First-principles data

NaAgHgGeSSe3 (No. 1) was studied in AM05, where its volume equals 27 Å³/atom. Measurements on VB (Cmcm) find a volume of 9.16 Å³/atom (295 K, diffraction). Within r²SCAN-L, CrB-type vanadium monoboride is found to have a volume of 9 Å³/atom. Fe2AlGe (P4/mmm) was studied in r2SCAN, where its volume equals 11 Å³/atom. Within PET-MAD-S 1.6 (machine-learned potential), CsRbAuF6 (cesium rubidium gold fluoride) (No. 8) is found to have a volume of 18 Å³/atom. MgHg3SeTe3 (R3m) (-1.6% biaxial strain in the (0001) plane) was studied in r²SCAN+D3(BJ)-ATM, where its volume equals 32 Å³/atom. Within HSE06, Cu2CdGeSe3Te (No. 8) (uniaxial strain ε = -0.5% along [010]) is found to have a volume of 25 Å³/atom. Al4BSb5 (No. 160) was studied in SCAN+rVV10, where its volume equals 27 Å³/atom. Within HSE06, Ta2Se3 (tantalum selenide) (No. 11) is found to have a volume of 20 Å³/atom. Within PET-OMat-S (machine-learned potential), AlBN2 (No. 115) is found to have a volume of 8 Å³/atom. Within r2SCAN, intermetallic YCu2Al (No. 166) is found to have a volume of 17 Å³/atom. Within HSE06, NiCuIn4 (P4/mmm) (at 3 GPa) is found to have a volume of 20 Å³/atom. Within PET-MAD-S 1.6 (machine-learned potential), intermetallic InCu (No. 194) is found to have a volume of 19 Å³/atom. Ti3CoIr2Al6 (Cmmm) was studied in r2SCAN, where its volume equals 14 Å³/atom. TiTaNbC3 (titanium tantalum niobium carbide) (No. 164) was studied in BLYP, where its volume equals 11 Å³/atom. MgZnO2 (magnesium zinc oxide) (No. 164) was studied in SCAN+rVV10, where its volume equals 9 Å³/atom. CaCuRuGe2 (calcium copper ruthenium germanide) (No. 119) was studied in optB86b-vdW, where its volume equals 18 Å³/atom. Ti5VCN5 (No. 156) was studied in SevenNet-0 (machine-learned potential), where its volume equals 10 Å³/atom. Rb2BiSbO4 (No. 5) (uniaxial strain ε = -1.5% along [100]) was studied in r²SCAN+SOC, where its volume equals 21 Å³/atom. As measured, unstrained V3Au (Pm-3m) has a volume of 15.57 Å³/atom (diffraction). Within PBEsol, A15 V3Au (Pm-3n) (-2.4% biaxial strain in the (001) plane) is found to have a volume of 13 Å³/atom. Sc2CH2 (No. 164) (biaxial ε_∥ = +0.5%, (0001) plane) was studied in PET-OMat-S (machine-learned potential), where its volume equals 11 Å³/atom. Within HSE06, intermetallic Y2PtNi (No. 123) is found to have a volume of 20 Å³/atom. Ca2CuSi (calcium copper silicide) (No. 225) was studied in r2SCAN, where its volume equals 22 Å³/atom. In5As2Sb3 (No. 44) (biaxial ε_∥ = -4.5%, (001) plane) was studied in r²SCAN+D4, where its volume equals 31 Å³/atom. Cs2TaOBrCl4 (No. 107) was studied in r2SCAN, where its volume equals 32 Å³/atom. Within r2SCAN, BaCa2SrNb2O9 (No. 164) is found to have a volume of 16 Å³/atom. intermetallic Cu3Co (No. 166) was studied in HSE12s, where its volume equals 13 Å³/atom. Within EAM (force field), intermetallic Pt5Ag (No. 65) is found to have a volume of 15 Å³/atom. Within PET-OMat-S (machine-learned potential), CsErS2 (R-3m) (-1.2% biaxial strain in the (0001) plane) is found to have a volume of 28 Å³/atom. Within r2SCAN, CsI2Cl (No. 166) is found to have a volume of 45 Å³/atom. Within GAM, MoPtNi2 (I-4m2) is found to have a volume of 13 Å³/atom. Within MS-PBEl, K2AsOF5 (I4mm) is found to have a volume of 17 Å³/atom. Within r2SCAN, Mg5ZnO6 (magnesium zinc oxide) (No. 164) (at p = 20 GPa) is found to have a volume of 8 Å³/atom.